orthorhombic Ca2O6ScTa in #25 by MACE-MPA-0 (machine-learned potential) => bulk elastic modulus 103 GPa
CuInSn2P4 in I-4 by DFT-PBE => bulk elastic modulus 62 GPa
α-AgGaO2 in R-3m by DFT-r2SCAN => bulk elastic modulus 161 GPa [lab value: bulk modulus = 169 GPa (3-layer polytype, powder, synchrotron XRD to 9.7 GPa)]
GaAl2SbAs2 in I-4m2 by SevenNet-l3i5 (machine-learned potential) => bulk elastic modulus 59 GPa
TlCl in Fm-3m by DFT-r2SCAN => bulk elastic modulus 22 GPa [lab value: TlCl (cubic, Pm-3m): bulk modulus = 23.6 GPa (single crystal, 293 K, from single-crystal elastic constants)]
hexagonal Hf3N8Sn3 in #174 by PET-OMAD-S (machine-learned potential) => bulk elastic modulus 117 GPa
cubic AsGaMg3 in #221 by DFT-PBE => bulk elastic modulus 33 GPa
rhombohedral Ga2In3P5 in #160 by PET-OMat-S (machine-learned potential) => bulk elastic modulus 64 GPa
cubic Ni3Y in #221 by AM05 => bulk elastic modulus 133 GPa
trigonal B3Ta2Zr in #164 by MACE-MPA-0 (machine-learned potential) => bulk elastic modulus 241 GPa
Cu in Fm-3m by SevenNet-l3i5 (machine-learned potential) => bulk elastic modulus 155 GPa [lab value: bulk modulus = 139 GPa (fcc, synchrotron powder XRD under pressure)]
cubic Fe7Mo in #229 by MACE-MPA-0 (machine-learned potential) => bulk elastic modulus 192 GPa
Mg2ScTa in Pmm2 by PET-OMat-S (machine-learned potential) => bulk elastic modulus 70 GPa
rock-salt SnS in Fm-3m by optB88-vdW => bulk elastic modulus 57 GPa [lab value: SnS (alpha): bulk modulus = 36.6 GPa]
LiCuBi in F-43m by DFT-PBEsol => bulk elastic modulus 50 GPa
cubic Se (selenium) in #221 by MACE-MPA-0 (machine-learned potential) => bulk elastic modulus 68 GPa [lab value: Se (phase not stated): bulk modulus = 9.1 GPa (measurement temperature between 1 and 300 K)]